First-principles data

In experiments on HfO2 (P21/c), the band gap is 5.8 eV (monoclinic). G0W0 from PBE gives monoclinic HfO2 (at the r²SCAN equilibrium geometry) a theoretical band gap of 5.9 eV.
r2SCAN0 predicts that columbite CoNb2O6 has a formation enthalpy of -2.7 eV/atom.
PBE+U predicts that Sr2(VO)3(SeO3)5 (Pnma) has a formation enthalpy of -1.9 eV/atom.
Experiment gives NaBr (Fm-3m) a band gap of 7.5 eV (rock-salt, approximate). an optimally tuned hybrid with spin-orbit coupling predicts that NaCl-type NaBr (at the r2SCAN+rVV10 geometry) has a theoretical band gap of 7.4 eV.
Measurements on NaBiO3 (R-3) find a = 5.567, c = 15.989 Å (ilmenite, powder neutron diffraction). r2SCAN+rVV10 gives ilmenite NaBiO3 (R-3) a cell parameter a of 5.570 Å and a lattice constant c of 15.706 Å.
Measurements on SmRh2 (Fd-3m) find a = 7.54 Å (diffraction). rev-vdW-DF2 gives SmRh2 (Fd-3m) a cell parameter a of 7.554 Å.
In experiments on BaSe (Fm-3m), a = 6.59 Å (rock salt). LDA gives rock-salt BaSe (Fm-3m) a cell parameter a of 6.482 Å.
Experiment gives InBr3 (C2/m) a formation enthalpy of -411.1 kJ/mol (298 K). PET-OMat (a learned potential that was trained on PBE), at its own relaxed structure and not DFT's gives InBr3 (C2/m) a formation enthalpy of -0.9 eV/atom.
As measured, CaSe (Fm-3m) has a zone-centre LO phonon of 220 cm⁻¹. RPBE predicts that rock-salt CaSe (Fm-3m, #225) has a highest zone-center phonon frequency with LO-TO splitting of 245 cm-1 and a Γ-point LO phonon wavenumber of 245 cm-1.
In experiments on NdGaO3 (Pnma), the Debye temperature is 514.2 K (77 K, from elastic constants, ultrasonic elastic constants). revPBE predicts that NdGaO3 (Pnma, #62) has a longitudinal elastic wave velocity of 5.92 km s⁻¹, a transverse sound velocity of 3.20 km s⁻¹ and a Debye temperature θD of 459 K.
In the lab, CeCoIn5 (P4/mmm) shows a = 4.613, c = 7.551 Å (tetragonal). RPBE gives CeCoIn5 (P4/mmm) a cell parameter a of 4.698 Å and a lattice constant c of 7.648 Å.
As measured, ZrSiO4 (I41/amd) has a volume of 10.88 Å³/atom (diffraction). PBE+D3 gives ZrSiO4 (I41/amd) a cell volume per atom of 11 Å^3/atom.